Calculated properties

We ran PBEsol on AgCd2BO4 [I-42m] (on the lattice of AgZn2BO4) and found that its lowest optical-branch frequency at the BZ center (negative for an imaginary mode) is -115.3 cm-1.
When Cs4SiGeS6 [Cm, monoclinic] (pressurized to 2 GPa) is calculated with HSE06, the average volume per atom is 31.4 Å³ per atom.
When pyrite-type tin dioxide (+1.5% [110]/[001] shear strain) is calculated with HSE06, the average nearest-neighbor distance ⟨dNN⟩ is 2.071 Å, the shortest Sn nearest-neighbour distance is 2.065 Å and the distance from Sn to its farthest first-shell neighbor is 2.090 Å.
We ran HSE06+D3 on O1-nickel dioxide [P-3m1, trigonal] and found that its average volume per atom is 10.1 Å³ per atom.
We ran EAM (force field) on copper dialuminide [Immm, orthorhombic] (remark: doubtful: it relaxed to a cell whose proportions differ from the given one's by over 8%) and found that its average volume per atom is 15.3 Å³ per atom. In the lab, CuAl2 (I4/mcm) shows a volume of 14.96 Å³/atom (diffraction).
When B2 rhodium aluminide [Pm-3m, cubic] (+2% equibiaxial strain in (111)) is calculated with LDA, the lowest optical-branch frequency at the BZ center (negative for an imaginary mode) is 259.9 cm-1.
When Ni2PdGe4 [R-3m, rhombohedral] (+4.5% equibiaxial strain in (0001)) is calculated with HSE06, the electronic DOS in a window of about ±0.2 eV centered on the Fermi energy is 0.274 states/eV per atom, the ΔE vs. the undeformed cell is 47.35 meV/atom and the average of the two in-plane principal stresses (tension taken as positive) is 10.12 GPa.
We ran PET-OMat-S (machine-learned potential) on Ta2RuRh [Fm-3m] and found that its lowest optical-branch frequency at the BZ center (negative for an imaginary mode) is -69.16 cm-1.
We ran HSE06 on YAu2Al [Fm-3m] and found that its calculated energy band gap is 0.00 eV.
We ran r2SCAN on ordered Mg0.25Zn0.75Se [Pm, monoclinic] and found that its average volume per atom is 23.6 Å³ per atom.
When Al2Fe5 [R-3m, rhombohedral] is calculated with SevenNet-0 (machine-learned potential), the Hill-averaged shear modulus GH is 52.68 GPa, the Hill-averaged Young's modulus is 140.5 GPa, the elastic constant C11 is 222.2 GPa, the elastic constant C12 is 85.89 GPa, the elastic constant C13 is 91.64 GPa and the elastic constant C33 is 297.3 GPa.
When CaLaNi2Si4 [Amm2] (at 2 GPa) is calculated with r2SCAN, the lowest optical-branch frequency at the BZ center (negative for an imaginary mode) is 117.2 cm-1.
When In2Ga2AsSb3 [Pmm2] (+1% biaxial strain in the (100) plane) is calculated with SG4 (remark: without LO-TO splitting), the highest phonon wavenumber at q = 0 (without LO–TO splitting) is 219 cm-1.
We ran r²SCAN+SOC on Al2Mg6N [Fm-3m, cubic] (in the Mg6In2N lattice) and found that its electronic DOS in a window of about ±0.2 eV centered on the Fermi energy is 0.430 states/eV per atom.
When Sn2TiVC4 [P3m1, trigonal] (in the HfTiSn2C4 lattice) is calculated with r2SCAN, the average nearest-neighbor distance ⟨dNN⟩ is 2.082 Å and the average distance from the V site to its 4 nearest neighbors is 2.063 Å.
We ran r²SCAN+rVV10 on Ni5Ta [Cmmm, orthorhombic] ((001)-plane biaxial strain: -2.25%, cell clamped out of plane) and found that its calculated energy band gap is 0.00 eV.